With PET-OMat-S (machine-learned potential), we obtain for monoclinic V₂ZrTi₂N₅ [Cm] (remark: without LO-TO splitting) a maximum zone-center phonon frequency (no LO-TO splitting) of 626 1/cm.
With PBE+D3(BJ), we obtain for trigonal ordered MoS₁.₅Se₀.₅ [P3m1] (remark: without LO-TO splitting) a maximum zone-center phonon frequency (no LO-TO splitting) of 463 1/cm.
Calculations on Sn2TiSiO8 [Cmm2] with SevenNet-0 (machine-learned potential) (remark: without LO-TO splitting) yield a maximum zone-center phonon frequency (no LO-TO splitting) of 775 1/cm.
With PET-OMat-S (machine-learned potential), we obtain for rhombohedral ordered Sn₀.₅Ge₀.₅Pb₆ [R3m] (remark: without LO-TO splitting) a maximum zone-center phonon frequency (no LO-TO splitting) of 151 1/cm.
With PET-MAD-S 1.6 (machine-learned potential), we obtain for monoclinic ordered Nb₀.₅Ta₀.₅Ga₃ [C2/m] (remark: without LO-TO splitting) a maximum zone-center phonon frequency (no LO-TO splitting) of 244 1/cm.
Calculations on tetragonal Ba₃Y₂S₆ [I4/mmm] with GGA-PBEsol (remark: without LO-TO splitting) yield a maximum zone-center phonon frequency (no LO-TO splitting) of 371 1/cm.
Calculations on HfO2 [P42/nmc] (-2% uniaxial strain along [001]) with PET-OMat-S (machine-learned potential) (remark: without LO-TO splitting) yield a maximum zone-center phonon frequency (no LO-TO splitting) of 659 1/cm. In the lab, unstrained HfO2 (P21/c) shows a highest zone-centre phonon of 773 cm⁻¹ (Raman scattering).
Calculations on rhombohedral ordered CdSe₀.₅Te₀.₅ [R3m] with GGA-PBE (remark: without LO-TO splitting) yield a maximum zone-center phonon frequency (no LO-TO splitting) of 164 1/cm.
Calculations on trigonal Hg₂Zn₂S₃Se [P3m1] with GGA-PBE (remark: without LO-TO splitting) yield a maximum zone-center phonon frequency (no LO-TO splitting) of 305 1/cm.
Calculations on zincblende AlN (biaxially strained by -2% in the (111) plane) with PW91 (remark: without LO-TO splitting) yield a maximum zone-center phonon frequency (no LO-TO splitting) of 675 1/cm. Experimentally, AlN (F-43m) has a highest zone-centre phonon of 646 cm⁻¹ (film, infrared spectroscopic ellipsometry).
With GGA-PBEsol, we obtain for C11b WSi₂ (ε_[100] = -1%, uniaxial) (remark: without LO-TO splitting) a maximum zone-center phonon frequency (no LO-TO splitting) of 450 1/cm. Experiment gives WSi2 (I4/mmm) a highest zone-centre phonon of 450 cm⁻¹ (film, Raman scattering).
With LDA, we obtain for B2 RuGa [Pm-3m] (remark: without LO-TO splitting) a maximum zone-center phonon frequency (no LO-TO splitting) of 226 1/cm.
With Stillinger-Weber (force field), we obtain for rhombohedral HgZnSeTe [R3m] (remark: without LO-TO splitting) a maximum zone-center phonon frequency (no LO-TO splitting) of 291 1/cm.
Calculations on tetragonal LiZnPS₄ [I-4] (under 0.5 GPa pressure) with PET-OMat-S (machine-learned potential) (remark: without LO-TO splitting) yield a maximum zone-center phonon frequency (no LO-TO splitting) of 529 1/cm.
With MACE-MPA-0 (machine-learned potential), we obtain for hexagonal Y₂MnNiO₆ [P-6m2] (remark: without LO-TO splitting) a maximum zone-center phonon frequency (no LO-TO splitting) of 670 1/cm.
With vdW-DF-cx, we obtain for trigonal K₂PdC₂ [P-3m1] (ε_[0001] = +1.2%, uniaxial) (remark: without LO-TO splitting) a maximum zone-center phonon frequency (no LO-TO splitting) of 1784 1/cm. Experimentally, unstrained K2PdC2 (P-3m1) has a highest zone-centre phonon of 1850 cm⁻¹ (powder, Raman).